Simulation summary

DFT-LDA predicts that Ti<sub>2</sub>CoSi (space group F-43m, No. 216) (+1% biaxial strain in the (001) plane) has a magnetic moment per atom of 0.73 Bohr magnetons per atom.
HSE06 hybrid DFT gives AgCoO<sub>2</sub> (space group R-3m, No. 166) (-0.75% uniaxial strain along [0001]) a computed minimum direct band gap of 3.539 eV.
revPBE gives LaCuPCl (space group R3m) an effective mass of electrons of 1.07 m_0.
MACE-MPA-0 (machine-learned potential) gives SrZnAl<sub>2</sub>As (space group P3m1, No. 156) a shear modulus (VRH average) of 8.71 GPa, a polycrystalline Young's modulus (Hill) of 24.38 GPa, a single-crystal elastic constant C11 of 59.70 GPa, a single-crystal elastic constant C12 of 29.31 GPa, a single-crystal elastic constant C13 of 29.74 GPa and a single-crystal elastic constant C33 of 64.98 GPa.
rev-vdW-DF2 gives In<sub>4</sub>ISe<sub>2</sub>S (space group Cm, No. 8) (at 4 GPa) a unit-cell edge length a of 10.71 Å, a lattice parameter b of 7.031 Å, a c of 7.748 Å, a calculated density of 6.284 g/cm³, a mean nearest-neighbor separation of 2.801 Å and a shortest Se–neighbor distance in the first coordination shell of 2.673 Å.
DFT (PBEsol) predicts that Ag3SBr (space group R3) has a shear modulus (VRH average) of 13.46 GPa, a polycrystalline Young's modulus (Hill) of 37.49 GPa, a single-crystal elastic constant C11 of 85.91 GPa, a single-crystal elastic constant C12 of 57.86 GPa and a single-crystal elastic constant C13 of 43.76 GPa.
DFT-LDA gives Ga<sub>2</sub>CS (space group P3m1, No. 156) a m<sub>h</sub>* (harmonic average over directions) of 0.365 m_0.
r2SCAN meta-GGA gives Cs<sub>2</sub>MnVF<sub>8</sub> (space group P2/c, No. 13) a magnetic moment per atom of 0.50 Bohr magnetons per atom.
DFT (PBEsol) gives Cs2CdPbH6 (space group Fm-3m) a calculated density of 5.781 g/cm³, a mean nearest-neighbor separation of 2.288 Å, a unit-cell edge length a of 8.792 Å and an average H-site bond length (2 nearest neighbors) of 2.198 Å.
r2SCAN meta-GGA gives CoSn (space group P6<sub>3</sub>/mmc, No. 194) a total DOS at the Fermi energy of 0.390 states/eV per atom, an average electron speed at the Fermi level of 7.230 10⁵ m/s, a near-E<sub>F</sub> spin polarization of 3.45 % and a largest on-site spin moment of 1.209 Bohr magnetons.
revPBE predicts that ordered Hg<sub>0.2</sub>Zn<sub>0.8</sub>S (space group R3m, No. 160) (+0.5% uniaxial strain along [1-100]) has a computed minimum direct band gap of 1.229 eV.
DFT (PBE) predicts that Ni<sub>5</sub>Au<sub>2</sub> (space group C2/m, No. 12) (-3% biaxial strain in the (001) plane, other dimensions held) has a magnetic moment per atom of 0.36 Bohr magnetons per atom.
SevenNet-0 (machine-learned potential) predicts that Sc4N3F3 (space group C2) (remark: without LO-TO splitting) has a highest Γ-point phonon frequency of 641 cm⁻¹.
rigid-ion Morse (force field) gives MgZnO2 (space group R-3m) (-1% biaxial strain in the (0001) plane) a volume per atom of 9.2 Å3/atom.
DFT (PBE) predicts that Nb<sub>2</sub>BAs (space group P6<sub>3</sub>/mmc, No. 194) (on the lattice of Nb2CAs) has a density of states within about 0.2 eV of the Fermi energy of 0.302 states/eV per atom.
DFT (PBEsol) gives Nb2V2CN3 (space group Cm) (-3% uniaxial strain along [001]) a density of states within about 0.2 eV of the Fermi energy of 0.456 states/eV per atom.
PET-OMat-S (machine-learned potential) gives MoPt (space group P-6m2) (-2% biaxial strain in the (0001) plane) a min. optical phonon freq. at Γ (imag. as negative) of 142.8 cm⁻¹.
DFT (PBEsol) predicts that a free-standing 2D crystal of ZrMo<sub>2</sub>O<sub>8</sub> has a unit-cell edge length a of 5.886 Å, a mean nearest-neighbor separation of 1.781 Å, a thickness t measured between outermost atomic centres of 6.925 Å, a shortest Mo–neighbor distance in the first coordination shell of 1.685 Å and a distance from Mo to its farthest first-shell neighbor of 1.797 Å.
r2SCAN meta-GGA gives zinc-blende GaSb (space group F-43m, No. 216) a computed minimum direct band gap of 0.385 eV. Experiment gives it a band gap of 0.7 eV (cubic, 300 K).
PET-MAD-S 1.6 (machine-learned potential) predicts that Li<sub>4</sub>AsH (space group I4<sub>1</sub>/a, No. 88) has a B<sub>0</sub> of 27 GPa.
r2SCANh predicts that Li<sub>2</sub>O (space group Pn-3m, No. 224) has a computed minimum direct band gap of 4.565 eV.
rev-vdW-DF2 gives FeCl2 (space group C2/m) (remark: not the ground state) a volume per atom of 20.6 Å3/atom. As measured, FeCl2 (R-3m) has a volume of 21.91 Å³/atom (diffraction).
DFT (PBEsol) gives FePd (space group R-3m, No. 166) a density of states within about 0.2 eV of the Fermi energy of 0.936 states/eV per atom, an average electron speed at the Fermi level of 3.626 10⁵ m/s, a near-E<sub>F</sub> spin polarization of -69.42 % and a largest on-site spin moment of 2.998 Bohr magnetons. As measured, FePd (CuAuI type, P4/mmm) has an ordered moment of 2.85 μB (for Fe).
SevenNet-l3i5 (machine-learned potential) gives Ir<sub>11</sub>Ni (space group P-6m2, No. 187) (-1.2% uniaxial strain along [1-100]) a strain energy E<sub>s</sub> of 2.040 meV/atom and an axial stress under uniaxial loading (tensile positive) of -3.804 GPa.
r2SCAN0 predicts that tetragonal BaTiO<sub>3</sub> has a computed minimum direct band gap of 4.869 eV. Experiment gives it a smallest direct gap of 3.05 eV (tetragonal, single crystal, 298 K, from k^2 extrapolation, optical absorption edge).
DFT-LDA gives a free-standing 2D crystal of WS<sub>2</sub> an ionization potential (IP) of 5.92 eV.
PBE0@PBE predicts that a free-standing 2D crystal of WSTe (+0.5% biaxial strain in its plane) has a computed band gap E<sub>g</sub> of 2.28 eV.
DFT (PBEsol) gives Ru<sub>5</sub>Pt (space group P-6m2, No. 187) a density of states within about 0.2 eV of the Fermi energy of 0.906 states/eV per atom, a shear modulus (VRH average) of 170.9 GPa, a polycrystalline Young's modulus (Hill) of 438.1 GPa, a single-crystal elastic constant C11 of 592.0 GPa, a single-crystal elastic constant C12 of 208.7 GPa and a single-crystal elastic constant C13 of 200.6 GPa.
DFT (PBE) gives a sheet of BiScSTe2 (+2% biaxial strain in its plane) (remark: doubtful) an EA of 5.17 eV.
DFT (PBEsol) predicts that La2RuAlO6 (space group R-3) (-1% uniaxial strain along [0001]) has a volume per atom of 11.5 Å3/atom.
PBE+D3(BJ) predicts that SnZrNb<sub>2</sub>S<sub>8</sub> (space group P3m1, No. 156) (+1.6% biaxial strain in the (0001) plane) has a density of states within about 0.4 eV of the Fermi energy of 0.368 states/eV per atom, a strain energy E<sub>s</sub> of 5.506 meV/atom and an average in-plane stress (tensile positive) of 2.635 GPa.
DFT (PBE) predicts that ScNbP2Cl2 (space group P-6m2) (remark: doubtful: it includes the strain energy of another functional's geometry) has a formation energy per atom of -0.49 eV/atom.